| compound | space group | system | method | remark | result | expt. |
|---|---|---|---|---|---|---|
| NbTe2 | P63/mmc, No. 194 | - | r2SCAN+rVV10 | - | energy of exfoliation 22.3 meV Å⁻²; E_exf (no vdW term) 4.8 meV Å⁻² | - |
| HgZr4N3 | R-3m, No. 166 | (0001) facet | r2SCAN | - | surface energy 1.66 J m⁻² | - |
| Ta6Au7C4 | R-3m, No. 166 | - | r2SCAN | - | enthalpy of formation -0.41 eV atom⁻¹ | - |
| ZnSbO3F | Cm | (010) surface | r2SCAN+rVV10 | a learned potential puts a cut that couldn't be used 0.33 J/m² lower | ionization potential (semilocal DFT) 8.28 eV; semilocal EA 6.41 eV | - |
| InAl(PO4)2 | C2/m, No. 12 | - | r2SCAN | - | computed smallest valence-to-conduction band separation at the same k-point 4.17 eV | - |
| Zr3Al2C2 | R-3m | - | r2SCAN | - | enthalpy of formation -0.64 eV atom⁻¹ | - |
| ZnBe3Te4 | P3m1, No. 156 | - | DD-r2SCANH with spin-orbit coupling | - | DD-r²SCANH E_g(min. direct) − E_g(fundamental) 0.45 eV | - |
| PrClF2 | P21/m | - | r2SCAN | - | K_0 49 GPa | - |
| α-Pb3V2O8 | - | - | r2SCAN | - | cell volume per atom 15.3 Å3/atom | Pb3V2O8 (R-3m): volume = 16.27 Å³/atom (diffraction) |
| orthorhombic MgSnN2 | - | Sn-site Al (Al_Sn) | the study of a defect (r2SCAN+rVV10, against HSE06's band edges, with one trapped carrier's self-interaction removed) | - | energy of formation of the defect with the Fermi energy at the gap centre, in the growth limit that favours it 1.42 eV | - |
| KCuCO3 | Cmce, No. 64 | - | HSE06 | - | computed energy gap 3.80 eV | - |
| GeSiS4 | I-4, No. 82 | - | HSE06 | - | computed smallest valence-to-conduction band separation at the same k-point 3.81 eV; computed band gap in the presence of spin-orbit coupling 3.57 eV | - |
| BaCuAu | P63/mmc, No. 194 | - | r2SCAN+rVV10 | - | density ρ 8.50 g/cm^3; decomposition energy (negative if stable) 70 meV per atom; cohesive energy (E_coh) 3.82 eV atom⁻¹; density of states at the Fermi energy 0.36 per eV per atom | - |
| ZrCo2Al5 | I4/mmm, No. 139 | (101) facet | r2SCAN | - | surface energy 2.01 J m⁻² | - |
| Na6Ca4(O2)(SO4)6 | P3, No. 143 | - | r2SCAN | - | E_ST (hole) 1.89 eV; self-trapped hole level depth 3.87 eV | - |
| Ti4MoN6 | C2/m, No. 12 | - | r2SCAN | - | cell volume per atom 10.0 Å3/atom | - |
| Lu2Ti3O7S2 | Pbcm, No. 57 | (010) facet | r2SCAN | - | surface energy 0.35 J m⁻² | - |
| Hf2W3Re | R-3m, No. 166 | (20-25) facet | r2SCAN | - | electron work function 3.93 eV | - |
| ThNi5 | P6/mmm, No. 191 | - | r2SCAN | - | majority-minus-minority spin polarisation of the current 11 %; minimum plasma frequency over all directions 3.43 eV; highest Drude plasma frequency along any direction 4.09 eV; electron mean free path–resistivity product λρ_0 12.4 10⁻¹⁶ Ω m²; ρλ along the best axis 9.9 10⁻¹⁶ Ω m²; resistivity × electron MFP, worst axis 14.3 10⁻¹⁶ Ω m² | - |
| W8Fe2Al | I4/mmm, No. 139 | element: Fe | r2SCAN, calibrated | - | Fe-57 chemical isomer shift 0.12 mm/s | - |
| Fe3Ga2 | C2/m, No. 12 | (110) facet | r2SCAN | - | electron work function 4.47 eV | - |
| BaCaNi3Ge2 | Pmma, No. 51 | (001) facet, another cut, no spin | r2SCAN | - | surface energy 0.84 J m⁻² | - |
| Mg14Cd7Zn14GeSe34 | Cm, No. 8 | - | HSEsol | - | net magnetic moment μ 0.00 Bohr magnetons per atom | - |
| Sr4MgV3O13 | P21/m, No. 11 | - | r2SCAN+U | - | cell volume per atom 14.7 Å3/atom | - |